Calculated properties

2H-SiC, ε_biax = +1.6% in the (11-20) plane
functional: GGA-PBEsol
theoretical minimum direct energy gap: 3.842 eV
experimental value: unstrained SiC (3C, F-43m): smallest direct gap = 6.0 eV (298 K)

TiSi3C4 (P-4m2, No. 115), ε_biax = -1% in the (001) plane
functional: GFN1-xTB (tight binding)
theoretical minimum direct energy gap: 0.899 eV

NaCl-type BaTe, ε_biax = -2% in the (001) plane
functional: revPBE
theoretical minimum direct energy gap: 1.785 eV

SrI2 (Fm-3m)
functional: GW (G₀W₀@LDA)
theoretical minimum direct energy gap: 4.707 eV

Cd2CaP2 (P-3m1, No. 164), ε_biax = +2.4% in the (0001) plane
functional: PBE0@PBE
theoretical minimum direct energy gap: 1.922 eV
experimental value: unstrained Cd2CaP2 (P-3m1): band gap = 1.58 eV (powder, photoluminescence)

TiSi2C3 (P3m1), +0.75% biaxial strain in the (0001) plane
functional: HSE
theoretical minimum direct energy gap: 2.152 eV

Al2PAs (P3m1, No. 156), +3.6% biaxial (0001) strain at constant perpendicular cell length
functional: HSE
theoretical minimum direct energy gap: 2.196 eV

rock-salt BaS (Fm-3m), -2% biaxial strain in the (001) plane
functional: GGA-PBE
theoretical minimum direct energy gap: 2.131 eV
experimental value: unstrained BaS (NaCl structure, Fm-3m): smallest direct gap = 3.94 eV (2 K, at X)